How well do first-principles methods describe C11H8N2 (Cc)?

### Volume
| source | value | notes |
|---|---|---|
| r²SCAN+rVV10 | 9.28 Å³/atom | calculated |
| experiment | 9.74 Å³/atom | 150 K, diffraction |